DFT results

Task: estimate the PBE+D3(BJ) result for ScB7N8 (Cm) (remark: doubtful).
Answer: mean electron effective mass 3.42 m_e

Q: What does rev-vdW-DF2 give for Mn2Ge2Se3Te (Pm) (under uniaxial strain of -0.8% in the [100] direction)?
A: The longest distance from Se to its first shell of neighbours is 3.037 Å and the mean transverse strain is 0.187 %.

Q: What does HSE06 give for a sheet of HfSSe?
A: The theoretical smallest direct gap is 2.420 eV.

Q: What does PBE+D3(BJ) give for LiH2N (P-421m)?
A: The static dielectric constant is 5.8.

Q: What does LDA give for Ta6CN2 (C2/m) (+2.4% equibiaxial strain in (001))?
A: The density of states within about 0.2 eV of the Fermi level is 0.423 states/eV per atom.

As measured, BaSi2 (P-3m1) has a density of 4.26 g/cm³ (high-pressure form, EuGe2 type) and a = 4.061, c = 5.293 Å (polycrystal, powder XRD).
Q: What does PBEsol give for trigonal barium silicide?
A: The density is 4.348 g/cm³, the mean distance to the nearest neighbour is 2.702 Å, the lattice constant a is 4.049 Å, the lattice constant c is 5.206 Å and the mean distance from the Ba site to its 6 nearest neighbours is 3.283 Å.

Task: estimate the r2SCAN result for Al3Ga3In2N8 (Pm).
Answer: mean electron effective mass 0.21 m_e

Task: estimate the PBE+D3 result for NaMgF3 (sodium magnesium trifluoride) (Pnma).
Answer: mean electron effective mass 0.53 m_e

Q: What does r2SCAN give for In5BN6 (P31m)?
A: The bulk modulus is 162 GPa.

Q: What does HSE06@PBE give for RbGa3 (I-4m2) (+1.2% biaxial strain in the (100) plane) (remark: doubtful: the step to a band edge, which was taken from another method's bands, may not hold here)?
A: The theoretical smallest direct gap is 0.484 eV.

In experiments on WO3 (P4/nmm), the volume is 13.83 Å³/atom (diffraction).
Task: estimate the PBE result for WO3 (tungstia) (P4/nmm).
Answer: volume 14.3 Å³/atom

Task: estimate the PBEsol result for SnGe7 (Pmm2).
Answer: formation energy 0.02 eV/atom

When unstrained PbHfO3 (perovskite, Pbam) is measured, the band gap is 3.4 eV (optical measurement).
Q: What does HSE06 give for PbHfO3 (lead hafnium oxide) (R3m) (-1% equibiaxial strain in (0001))?
A: The theoretical smallest direct gap is 4.104 eV.

Task: estimate the PET-OMAD-S (machine-learned potential) result for Al4P2AsSb (Cm).
Answer: formation energy -0.39 eV/atom

Q: What does HSE06@PBE give for Cs4SnGeBr12 (R-3m) (+2.25% shear strain between [1-100] and [0001])?
A: The theoretical smallest direct gap is 2.005 eV.

Task: estimate the rev-vdW-DF2 result for awaruite (FeNi3) (-1% equibiaxial strain in (001)).
Answer: theoretical band gap 0.00 eV

Task: estimate the MACE-MPA-0 (machine-learned potential) result for GeBi2Te4 (I-4m2).
Answer: lowest optical phonon at the zone centre (negative if imaginary) -89.48 cm⁻¹

Task: estimate the PBE result for WSe3 (P4/nmm).
Answer: density 4.587 g/cm³, mean distance to the nearest neighbour 2.360 Å, lattice constant a 6.707 Å and mean distance from the Se site to its first shell of neighbours 2.417 Å

Q: What does PBE give for IrCdSr3O6 (R-3c) (+1.6% equibiaxial strain in (0001))?
A: The largest spin moment on one atom is 0.550 μB.

Measurements on Mg0.25Zn0.75O (alloy, wurtzite, P63mc) find a band gap of 3.8 eV (film, 300 K, optical absorption).
Task: estimate the PBE0@PBE result for MgZn3O4 (Pm).
Answer: theoretical smallest direct gap 3.681 eV

Task: estimate the r2SCAN+D4 result for GaAlSb2 (R3m).
Answer: theoretical smallest direct gap 0.717 eV

Task: estimate the PBE result for PdNiGe2 (P21/c).
Answer: density of states within about 0.4 eV of the Fermi level 0.339 states/eV per atom

Task: estimate the rVV10 result for B3N2As (P63/mmc).
Answer: lowest optical phonon at the zone centre (negative if imaginary) -413.0 cm⁻¹

Task: estimate the PW91 result for a sheet of GaSe (gallium monoselenide) (uniaxial strain εxx = +0.5%, x ∥ shortest lattice vector).
Answer: energy relative to the unstrained cell 0.098 meV/atom and uniaxial stress, positive in tension 0.326 N/m